DFT results

Pb2SnSe3 (I4/mmm), at 4 GPa
functional: PET-OMat-S (machine-learned potential)
average volume per atom: 27.2 Å³ per atom

PdAs2S6 (C2/m)
functional: LDA
average volume per atom: 18.8 Å³ per atom

HfZrGe2Se8 (C222)
functional: r2SCAN
average volume per atom: 27.5 Å³ per atom

AlIn2N3 (P-3m1, No. 164)
functional: LAK
average volume per atom: 11.4 Å³ per atom

ordered Ta0.5Nb0.5VO4 (P-1, No. 2), spin polarisation off
functional: PBE
average volume per atom: 11.0 Å³ per atom

zirconium germanate (ZrGeO4) (I-4m2, No. 119), biaxial ε∥ = +1.5%, (110) plane
functional: LDA
average volume per atom: 12.3 Å³ per atom
expt.: unstrained ZrGeO4 (I41/a): volume = 10.41 Å³/atom (diffraction)

magnesium silicon arsenide (MgSiAs2) (R-3m, No. 166)
functional: PET-MAD-S 1.6 (machine-learned potential)
average volume per atom: 18.8 Å³ per atom

HfVO4 (Pc, No. 7), biaxial ε∥ = -3%, (001) plane
functional: r2SCAN
average volume per atom: 10.2 Å³ per atom

SnSi5C6 (P3m1, No. 156), biaxial ε∥ = +2.4%, (0001) plane
functional: MACE-MPA-0 (machine-learned potential)
average volume per atom: 11.9 Å³ per atom

monoclinic hafnia (P21/c, No. 14), biaxial ε∥ = -1.5%, (100) plane
functional: PBE
average volume per atom: 11.6 Å³ per atom
expt.: unstrained HfO2 (P21/c): volume = 11.53 Å³/atom (diffraction)

WSSe (P-6m2, No. 187), biaxial ε∥ = +1%, (0001) plane
functional: PBE+D3(BJ)
average volume per atom: 18.9 Å³ per atom

zinc telluride (ZnTe) (P63mc, No. 186)
functional: PBEsol
average volume per atom: 27.9 Å³ per atom
expt.: ZnTe (F-43m): volume = 28.08 Å³/atom (diffraction)